Computed values

crystal  symmetry  system  method  remark  result  experimental value
trigonal ordered In0.5Ga0.5P  P3m1, No. 156  pressurized to 1.5 GPa  DFT-LDA  -  atomic volume 21.9 Å^3/atom  -
orthorhombic AlGa2PAs2  Imm2, No. 44  -  HSE12  -  computed minimum direct band gap 2.318 eV  -
Hf2ZrVN4  Pmm2  on the lattice of Hf2ZrTaN4  HSE  -  density of electronic states g(E) within roughly 0.2 eV on either side of the Fermi level 0.363 states/eV per atom  -
CaZrPbO5  P-1  -  SevenNet-l3i5 (machine-learned potential)  -  atomic volume 14.7 Å^3/atom  -
SrMgCu2Si2  P-3m1  -  PET-OMat-S (machine-learned potential)  -  lowest optical-branch frequency at the BZ center (negative for an imaginary mode) 96.73 cm^-1  -
tetragonal Mg2PAt  I-42d, No. 122  -  r²SCAN  without LO-TO splitting  maximum zone-center phonon frequency (no LO-TO splitting) 427 cm^-1  -
hexagonal CoAl intermetallic  P6/mmm, No. 191  -  HSE  -  magnetization M 0.81 μ_B/atom  -
AgGa4AlSe8  P-42m  -  DFT-LDA  without LO-TO splitting  maximum zone-center phonon frequency (no LO-TO splitting) 364 cm^-1  -
orthorhombic molybdenum germanide (MoGe2)  Fddd, No. 70  keeping the TiGe2 lattice  DFT-LDA  -  computed band gap 0.00 eV  unstrained MoGe2 (phase not stated): band gap 0 eV (metallic, no gap)
orthorhombic vanadium tungsten molybdenum silicide (VWMoSi6)  Fmm2, No. 42  -  r²SCAN+SOC  -  density of electronic states g(E) within roughly 0.2 eV on either side of the Fermi level 0.312 states/eV per atom  -
trigonal TiTaSi2C4  P3m1, No. 156  -  r²SCAN  doubtful  ρph(300 K) in the ab plane 140.9 micro-ohm cm; c-axis resistivity due to electron-phonon scattering at 300 K 396.7 micro-ohm cm; λep 0.692; average distance an electron travels between collisions at 300 K 1.831 nm  -
tetragonal Ca2SeH2  I4/mmm, No. 139  -  BEEF-vdW  -  computed band gap 2.12 eV  -
rhombohedral HgCd6S6Se  R3m, No. 160  -  Stillinger-Weber (force field)  -  C44 33.80 GPa; Voigt-Reuss-Hill Poisson ratio ν_VRH 0.247; longitudinal wave velocity of the polycrystalline aggregate 4.517 km/s; polycrystalline transverse sound velocity 2.619 km/s; Debye temperature ΘD from the average sound velocity 294.9 K  -
In6NPSb4  Pmm2  -  HSE  -  E_form -0.06 eV per atom  -
rock-salt NaF  Fm-3m, No. 225  (111) biaxial strain, ε∥ = +3%, ε⊥ = 0  HSE06+BSE  -  lowest direct exciton binding energy 1.846 eV; energy of the first bright exciton 6.388 eV; refractive index at 589 nm including excitonic effects 1.417  unstrained NaF (Fm-3m): exciton binding energy 800 meV, or 0.8 eV (Frenkel exciton), refractive index 1.3319 (at 405 nm)
In10PN  P2/m  -  GGA-PBEsol  -  mass per unit volume 7.084 g/cm3; avg. NN distance rNN 2.776 Å; cell length a 6.272 Å; lattice parameter b 3.639 Å; average distance from the In site to its first coordination shell 3.268 Å  -
triclinic InZnAgTe2Se  P1, No. 1  -  r²SCAN  -  effective mass of electrons 0.08 mₑ  -
Cu3Au-type CdPt3  -  (001) biaxial strain, ε∥ = +1.6%, ε⊥ = 0  PET-MAD-S 1.6 (machine-learned potential)  -  strain energy Es 9.046 meV atom⁻¹; mean in-plane stress σ∥ (positive = tensile) 5.372 GPa  -
TiNbCu2Si4  P4mm  -  PET-OMAD-S (machine-learned potential)  -  lowest optical-branch frequency at the BZ center (negative for an imaginary mode) 135.8 cm^-1  -
rhombohedral ordered Cd0.5Zn0.5S0.625Se0.375  R3m, No. 160  -  PET-OMAD-S (machine-learned potential)  without LO-TO splitting  maximum zone-center phonon frequency (no LO-TO splitting) 324 cm^-1  -
monoclinic ordered Mg0.75Hg0.25S0.5Se0.25Te0.25  Cm, No. 8  -  MACE-MPA-0 (machine-learned potential)  -  polycrystalline transverse sound velocity 1.994 km/s; Debye temperature ΘD from the average sound velocity 219.4 K  -
monoclinic palladium niobium selenide (PdNb2Se6)  C2/m, No. 12  -  r²SCAN+rVV10  -  E_form -0.81 eV per atom  -
γ-Mg2SiO4  -  (110) biaxial strain, ε∥ = +3%, ε⊥ = 0  r²SCAN  without LO-TO splitting  maximum zone-center phonon frequency (no LO-TO splitting) 786 cm^-1  unstrained Mg2SiO4 (spinel, Fd-3m): highest zone-centre phonon 837 cm⁻¹ (powder, micro-Raman)
hexagonal sodium gallium silicide (NaGaSi)  P6_3/mmc, No. 194  -  CAM-B3LYP  -  computed band gap 2.81 eV  -
cubic MnCoNiSn intermetallic  F-43m, No. 216  keeping the MnCoNiAl lattice  r²SCAN  without LO-TO splitting  maximum zone-center phonon frequency (no LO-TO splitting) 312 cm^-1  -
Ta3Nb3As3Sb2P  C2  -  PET-OMat-S (machine-learned potential)  -  E_form -0.40 eV per atom  -
orthorhombic TiNb2Mo3 intermetallic  Cmmm, No. 65  -  GGA-PBEsol  -  lowest optical-branch frequency at the BZ center (negative for an imaginary mode) 133.1 cm^-1  -
triclinic Au2InAsS4  P1, No. 1  pressurized to 6 GPa  TASK  -  computed minimum direct band gap 1.213 eV  -
monoclinic BiMgSe2Br  C2/m, No. 12  -  HSE  -  computed minimum direct band gap 2.666 eV  -
Be4CdS5  I-4m2  -  PET-OMAD-S (machine-learned potential)  -  C44 53.75 GPa; Voigt-Reuss-Hill Poisson ratio ν_VRH 0.268; longitudinal wave velocity of the polycrystalline aggregate 6.769 km/s; polycrystalline transverse sound velocity 3.810 km/s; Debye temperature ΘD from the average sound velocity 501.5 K  -
orthorhombic zinc cadmium selenide (ZnCd2Se3)  I2_12_12_1, No. 24  -  PET-OMat-S (machine-learned potential)  -  E_form -0.52 eV per atom  -
Li2CoSnO4  P2/m  -  PBEsol+DMFT  -  highest long-lived on-site d-electron moment in the paramagnetic (PM) phase 2.875 Bohr magnetons; highest instantaneous on-site magnetic moment of the d electrons 2.897 Bohr magnetons  -